| formula | space group | functional | mean atomic volume [Å³/atom] | experimental value |
|---|---|---|---|---|
| LaY3Se4 | Pm-3m | r²SCAN | 25 | - |
| PbZrS3 | Pnma | PET-MAD-S 1.6 (machine-learned potential) | 25 | volume 23.63 Å³/atom (diffraction) |
| HfZrTiN3 | Imm2 | GGA-PBEsol | 11 | - |
| Ga3Sb2P | Cm | GGA-PBEsol | 25 | - |
| FeNiSe2 | P-3m1 | MACE-MPA-0 (machine-learned potential) | 16 | - |
| dititanium carbide | R-3m | GGA-PBE | 13 | - |
| Ta2NbC3 | Immm | GGA-PBEsol | 11 | - |
| CrTaTe4 | Pmn21 | rev-vdW-DF2 | 27 | - |
| CaFe2P2 | I4/mmm | MACE-MPA-0 (machine-learned potential) | 15 | volume 14.84 Å³/atom (diffraction) |
| 1T-hafnium disulfide | P-3m1 | PET-OMAD-S+D3(BJ) (machine-learned potential) | 20 | - |
| SnSiGe2 | P-4m2 | LDA | 24 | - |
| Bi4AsTeSe3Br | Cm | PET-OMat-S+D3(BJ) (machine-learned potential) | 30 | - |
| Cs2PtI6 | Fm-3m | LDA | 37 | volume 38.59 Å³/atom (diffraction) |
| zirconium(IV) nitride | I-43d | PET-OMat-S (machine-learned potential) | 16 | - |
| Zr2SnGeO8 | Immm | SevenNet-l3i5 (machine-learned potential) | 12 | - |
| rutile vanadium dioxide | P42/mnm | GGA-PBE | 10 | volume 9.77 Å³/atom (diffraction) |
| Ga2AsSb | P3m1 | r²SCAN | 26 | - |
| A7 antimony | - | PET-OMAD-S (machine-learned potential) | 30 | volume 30.21 Å³/atom (299 K, diffraction) |
| Mg2CdSnZn4O8 | P1 | SevenNet-l3i5 (machine-learned potential) | 14 | - |
| InGaAl2S6 | Pm | GGA-PBEsol | 23 | - |
| Cr3Si-type Nb3Sb | - | SevenNet-0 (machine-learned potential) | 19 | volume 18.19 Å³/atom (diffraction) |
| lanthanum gallate | I4/mcm | GGA-PBE | 12 | LaGaO3 (Pnma): volume 11.78 Å³/atom (diffraction) |
| scandium phosphate | I-4 | r²SCAN | 22 | ScPO4 (I41/amd): volume 10.50 Å³/atom (diffraction) |
| Cd2HgS2Te | P3m1 | PET-OMAD-S (machine-learned potential) | 28 | - |
| NbIrSi | Pnma | r²SCAN | 15 | volume 14.76 Å³/atom (diffraction) |
| Mo4S5TeSe2 | Pm | PET-MAD-S 1.6+D3(BJ) (machine-learned potential) | 19 | - |
| monoclinic silver telluride | - | GGA-PBEsol | 22 | volume 22.58 Å³/atom (295 K, diffraction) |
| In2GaAlSb3As | Amm2 | MACE-MPA-0 (machine-learned potential) | 31 | - |
| Al4AsP2Sb | Amm2 | GGA-PBEsol | 23 | - |
| In2TeSe | R3m | MACE-MPA-0+D3(BJ) (machine-learned potential) | 33 | - |
| IrNiCuAl3 | P4mm | GGA-PBE | 13 | - |
| AlIn2Ga3Sb6 | C222 | GGA-PBEsol | 24 | - |